PdNiGe (P4/nmm) was studied in DFT (r2SCAN), where its cell parameter a equals 3.610 Å, its cell parameter along the c axis equals 6.214 Å, its mass density equals 9.752 g cm⁻³ and its mean nearest-neighbour (NN) spacing equals 2.391 Å. Experiment gives PdNiGe (P4/nmm) a = 3.595, c = 6.272 Å (PbFCl type, X-ray diffraction) and a density of 9.74 g/cm³ (PbFCl type, X-ray density, X-ray diffraction). cubic TiS2 was studied in DFT (PBEsol), where its average volume per atom equals 18.5 Å^3/atom. In experiments on TiS2 (C2/m), the volume is 39.12 Å³/atom (diffraction). Within DFT (LDA), SnGe3Te4 (Pm-3m) is found to have a highest zone-center phonon frequency of the computed cell of 130.8 cm⁻¹. Within PET-OMAD-S (machine-learned potential), CdZn2STeSe (C2) is found to have a Voigt–Reuss–Hill shear modulus of 22.06 GPa, a Young's modulus E in the Hill approximation of 58.54 GPa, a Voigt-Reuss-Hill Poisson ratio ν_VRH of 0.327, a longitudinal wave velocity of the polycrystalline aggregate of 4.000 km/s, a polycrystalline transverse sound velocity of 2.028 km/s and a Debye temperature derived from elastic moduli of 231.9 K.